Calculated properties

| crystal | space group | system | functional | remark | result | measured |
|---|---|---|---|---|---|---|
| HfFe4Al | F-43m | FM configuration | PBEsol+SOC | - | electronic density of states near the Fermi level (within about 0.2 eV) 0.718 states/eV per atom; highest spin moment of any atom 1.527 μB; maximum on-site orbital magnetic moment (absolute value) 0.047 μB | - |
| SiCl4 (silicon tetrachloride) | I-43m | at a pressure of 0.5 GPa | DD-r2SCANH | doubtful: the result may owe much to the strain of another method's geometry | median photon energy hν for optical transitions 15.03 eV | - |
| K2CuAuC4 | P4/mmm | lattice parameters set to Rb2CuAuC4 values | DFT (r2SCAN) | - | bulk modulus 28 GPa | - |
| PbHgSe2 | Pnma | - | hybrid DFT (HSE06) | doubtful: it includes the strain energy of another functional's geometry | energy per atom referenced to the P3m1 structure 10.64 meV/atom | - |
| SrPb2Te3 | P-3m1 | lattice parameters set to SrCa2Te3 values | hybrid DFT (HSE06) | - | optical absorption threshold at 10 per micron 2.306 eV; R at 589 nm 41.02 %; real refractive index (589 nm) 4.556; k (589 nm) 0.168; real refractive index (193 nm) 0.855; k (193 nm) 1.563 | - |
| Ti2NbCo6Ni3 | R3m | ε_biax = +1% in the (11-20) plane | hybrid DFT (HSE06) | - | V/N 11.4 Å^3/atom | - |
| HgBr2 (mercuric bromide) | Cmc21 | at a pressure of 4.5 GPa | r2SCAN+D3(BJ) | - | cell parameter a 3.924 Å; c 11.70 Å; density 7.671 g/cc; average nearest-neighbor distance 2.777 Å; shortest Br nearest-neighbour distance 2.776 Å; longest Br bond length in the first coordination shell 2.779 Å | HgBr2 (Cmc21): a = 4.628, b = 6.802, c = 12.476 Å (diffraction, on the paper's own axes); HgBr2 (rhombic, Cmc21) at ambient pressure: density = 6.05 g/cm³ |
| coesite (silica) | - | ε_biax = +1.6% in the (010) plane | hybrid DFT (HSE06) | - | theoretical E_g 7.53 eV | unstrained SiO2 (hexagonal, P3121): band gap = 8.9 eV (direct) |
| Na3ScF6 (sodium hexafluoroscandate) | Fm-3m | - | hybrid DFT (HSE06) | - | optical absorption threshold at 10 per micron 9.192 eV; R at 589 nm 2.013 %; real refractive index (589 nm) 1.331; k (589 nm) 0.000; real refractive index (193 nm) 1.412; k (193 nm) 0.000 | Na3ScF6 (β, P21/c): refractive index = 1.368 (at 589 nm, in the basal plane) |
| delafossite ScCuO2 | R-3m | +1.5% biaxial strain in the (0001) plane | TPSS | - | m_e* 0.73 m_0 | - |
| Mo2TaNbAs6 | Cm | - | DFT (PBEsol) | - | V/N 17.8 Å^3/atom | - |
| UNiSn5 | P4/mmm | - | DFT (r2SCAN) | - | electronic density of states near the Fermi level (within about 0.2 eV) 0.645 states/eV per atom; spin polarization near E_F 14.85 %; highest spin moment of any atom 2.536 μB | - |
| ZnS (zinc sulfide) | Cmcm | - | rVV10 | doubtful: the gap is so narrow that the bands may be inverted | hole conductivity effective mass (directional harmonic mean) 0.447 m_0 | ZnS (phase not stated): hole mass = 0.59 m_e |
| FeCo2Ni | I-4m2 | ε_biax = +0.8% in the (001) plane | DFT (r2SCAN) | - | theoretical E_g 0.00 eV | - |
| C2H4Sb4 | Cc | - | DFT-LDA | - | theoretical minimum vertical band gap 1.322 eV | - |
| CaTiH4 | R-3m | lattice parameters set to SrTiH4 values | DFT (PBEsol) | - | electronic density of states near the Fermi level (within about 0.2 eV) 0.346 states/eV per atom; Hill-averaged shear modulus G_H 41.36 GPa; VRH-averaged elastic modulus E 97.64 GPa; elastic constant C11 101.5 GPa; elastic constant C12 32.03 GPa; elastic constant C13 17.14 GPa | - |